Computed values

Crystal  Space group  Case  Functional  Remark  Result  expt.
Hg<sub>2</sub>CdSTe<sub>2</sub>  #44  -  SevenNet-0 (machine-learned potential)  without LO-TO splitting  ω<sub>max</sub>(Γ) 205 cm-1  -
GaP  P63/mmc  -  DFT-PBEsol  -  E<sub>form</sub> 0.0 eV per atom  GaP (cubic, F-43m): formation enthalpy -102 kJ/mol, or -0.529 eV/atom
ordered Sc<sub>0.5</sub>Al<sub>0.5</sub>N  #156  -  GW (G₀W₀@LDA)  -  calculated band gap E<sub>g</sub> 4.1 eV  -
rutile-type iridium oxide  -  -  DFT-r2SCAN  -  E<sub>form</sub> -0.9 eV per atom  formation enthalpy -241.5 kJ/mol (298 K)
TaW5Mo2  Pm  -  DFT-r2SCAN  doubtful: it includes the strain energy of another functional's geometry  E<sub>form</sub> 0.0 eV per atom  -
ordered Zr<sub>0.75</sub>Ti<sub>0.25</sub>O<sub>2</sub>  #21  -2.25% (100) biaxial strain  rigid-ion Morse (force field)  -  energy difference ΔE with respect to the unstrained lattice 10.07 meV/atom; mean in-plane normal stress in the tension-positive convention -5.364 GPa  -
ordered Mg<sub>0.5</sub>Zn<sub>0.5</sub>O  #156  -0.5% uniaxial strain parallel to [1-100]  HSE06@PBE  -  calculated lowest direct bandgap 3.458 eV  Mg0.5Zn0.5O (alloy, P63mc): band gap 4.5 eV (film)
lead fluorosilicate (PbSiF<sub>6</sub>)  #148  +1% biaxial strain parallel to (10-10), zero out-of-plane strain  DFT (LDA)  -  effective mass of electrons 0.85 m0  -
W2NbC3  Immm  -  AM05  -  density of states within about 0.2 eV of the Fermi energy 0.450 states/eV per atom  -
Ca<sub>4</sub>P<sub>2</sub>O  #139  +2.25% (110) biaxial strain  DFT (LDA)  -  atomic volume 21 Å^3/atom  -
AlB<sub>3</sub>N<sub>2</sub>P<sub>2</sub>  #160  3 GPa  GFN1-xTB (tight binding)  doubtful: the gap is so narrow that the bands may be inverted  effective mass of electrons 0.28 m0  -
ScNi5Al7  Imm2  -  DFT-PBE  -  max. atomic spin moment m<sub>s</sub> 0.000 Bohr magnetons  -
PtAg<sub>3</sub>  #221  -  rev-vdW-DF2  -  c<sub>44</sub> 56.66 GPa; isotropic Poisson ratio (VRH) 0.368; longitudinal sound speed in the polycrystalline material 3.781 km/s; speed of sound (shear waves, polycrystal) 1.729 km/s; Debye temperature (elastic) 225.8 K  -
InNbS<sub>3</sub>  -  isolated sheet, biaxial strain ε<sub>∥</sub> = -0.75%  DFT (LDA)  doubtful  workfunction 4.5 eV  -
ScInAl<sub>2</sub>Se<sub>6</sub>  #146  -  DFT-PBEsol  -  atomic volume 22 Å^3/atom  -
NaTiNi<sub>2</sub>F<sub>10</sub>  #43  -  PBE+U  -  E<sub>form</sub> -2.8 eV per atom  -